Crystal; Space group; System; lab value; Method; Remark; Result
Hg₅S₃Se₂(112̄0); R3m; 8.5 Å thick; -; PET-OMat-S (machine-learned potential); -; surface energy 0.10 J/m2
Mo₂SeTe₃; -; 2D form; -; LDA; doubtful; VBM depth below vacuum 4.71 eV
MoN(101̄0); P6₃/mmc; 9.8 Å thick; -; PBEsol; -; density of electronic states g(E) within roughly 0.2 eV on either side of the Fermi level 0.501 states/eV per atom
Cu₂Al₅(010); P1̄; 5.7 Å thick; -; EAM (force field); doubtful; surface energy 1.26 J/m2
ZrTiSi₂; Pmn2₁; Ge substitutional on Si (next to 2 Si, 4 Ti and 3 Zr), sublattice concentration 1/16; -; PBE; -; density of electronic states g(E) within roughly 0.4 eV on either side of the Fermi level 0.382 states/eV per atom
MgYRu(010); Cmcm; 4.5 Å thick; -; PET-OMAD-S (machine-learned potential); -; surface energy 1.19 J/m2
BiSeI; Pnma; (010) surface, 8.4 Å film; BiSeI (Pnma): electron affinity = 4.1 eV (film, UPS ionisation energy minus the measured optical gap); RPBE; -; electron affinity 4.06 eV
beta-Si₃N₄; P6₃/m; -; Si3N4 (Fd-3m): band gap = 4.85 eV (powder, soft X-ray emission and absorption); PBE; -; computed min. direct gap 4.479 eV
Bi4AsTe4I; C2/m; (010) surface, 6.5 Å film; -; LDA; -; VBM depth below vacuum 5.12 eV
corundum-type In₂O₃(0001); R3̄c; 7.3 Å thick; In2O3 (Ia-3): electron affinity = 4.5 eV; HSE06@PBE; -; electron affinity 4.82 eV
alpha-V₂O₅; Pmmn; -; a = 11.512, b = 4.371, c = 3.564 Å (alpha, orthorhombic layered, Pmnm setting, X-ray diffraction, on the paper's own axes), density = 3.357 g/cm³; r2SCAN; -; "a-axis lattice constant 3.550 angstrom; unit-cell parameter b 11.59 angstrom; c 4.273 angstrom; volumetric mass density 3.437 g/cm3; mean distance to the closest neighbouring atom 1.697 angstrom; minimum interatomic distance 1.590 angstrom"
nisbite (NiSb₂); -; (010) surface plane, 9.6 Å thick; -; PBE; -; computed electronic band gap 0.00 eV
Rb₄Pd₃Ni₃S₈; C2; Ga substitutional on Ni (site 3 of 3), sublattice concentration 1/6; -; r2SCAN+rVV10; -; "total magnetic moment per cell 1 μB; largest local magnetic moment (spin contribution) 0.783 μB"
GeSi₂(112̄0); P3̄m1; H-terminated 5.8 Å slab; -; PBEsol; -; "film thickness t between the outermost non-hydrogen atom centers 3.893 angstrom; shortest distance between non-H atoms 2.342 angstrom"
PtPd5GeSi2; P1; neutral Si vacancy (next to 8 Pd and 1 Pt), 27-atom cell, from the pure elements; -; r2SCAN+rVV10; doubtful: it includes the strain energy of another functional's geometry; formation energy E_f 2.94 eV
Ga₂Al₂SbP₃; P3m1; -; -; PBE+D3(BJ); -; average volume per atom 22.3 A^3/atom
Bi₂O₂Te(101); I4/mmm; 11.4 Å thick; -; PBEsol+D3(BJ); -; electron affinity 3.26 eV
HfWN₂; P6̄m2; neutral vacant Hf site, 36-atom host supercell; -; PBE; -; density of electronic states g(E) within roughly 0.4 eV on either side of the Fermi level 0.341 states/eV per atom
PdNiInSb(100); Pmn2₁; 7.3 Å thick; -; r2SCAN+rVV10; -; computed electronic band gap 0.00 eV
Co2NiSi6; P-3m1; (11-20) surface, 5.7 Å film; -; r2SCAN; -; density of electronic states g(E) within roughly 0.2 eV on either side of the Fermi level 0.493 states/eV per atom
MgZn₂O₃; C2/m; neutral vacant Zn site (site 2 of 2), 24-atom host supercell; -; PBEsol; -; "average outward displacement of the defect's nearest neighbors 0.114 angstrom; maximum host-atom displacement 0.129 angstrom"
wurtzite CdTe; P63mc; (10-10) surface, 4.0 Å film; -; MS2; doubtful: it includes the strain energy of another functional's geometry; surface energy 0.22 J/m2
BaSrGa₃Al; P3m1; -; -; PET-OMAD-S (machine-learned potential); -; "Voigt–Reuss–Hill shear modulus 26.75 GPa; Young's modulus (Voigt–Reuss–Hill average) 65.18 GPa; elastic modulus C11 87.60 GPa; elastic modulus C12 25.72 GPa; elastic modulus C13 17.50 GPa; elastic modulus C33 58.82 GPa"
HfTiO₄(001); P2₁; 5.0 Å thick; -; PBEsol; -; VBM depth below vacuum 4.68 eV